First-principles data

We ran DFT-PBEsol on orthorhombic ordered Cd0.75Zn0.25Te (space group #38) and found that its cell volume per atom is 32.5 Å³ per atom. We ran DFT-PBEsol on orthorhombic InB4P5 (space group #44) and found that its cell volume per atom is 13.6 Å³ per atom. Experiment gives ReO3 (Pm-3m) a volume of 13.02 Å³/atom (diffraction). We ran DFT-r2SCAN on tetragonal ReO3 (rhenium(VI) oxide) (space group #123) and found that its cell volume per atom is 13.1 Å³ per atom. When tetragonal CuVAs (space group #129) is calculated with DFT-r2SCAN, the cell volume per atom is 14.2 Å³ per atom. We ran DFT-HSE06 on rhombohedral ordered Al0.25Ga0.75Sb0.75P0.25 (space group #160) and found that its cell volume per atom is 26.6 Å³ per atom. We ran DFT-PBEsol on tetragonal Ru2VNb (space group #123) and found that its cell volume per atom is 14.4 Å³ per atom. We ran DFT-PBEsol on orthorhombic Sc2Lu2S3O4 (space group #38) and found that its cell volume per atom is 14.6 Å³ per atom. We ran DFT-PBEsol on Ga4In (space group C2/m) and found that its cell volume per atom is 20.6 Å³ per atom.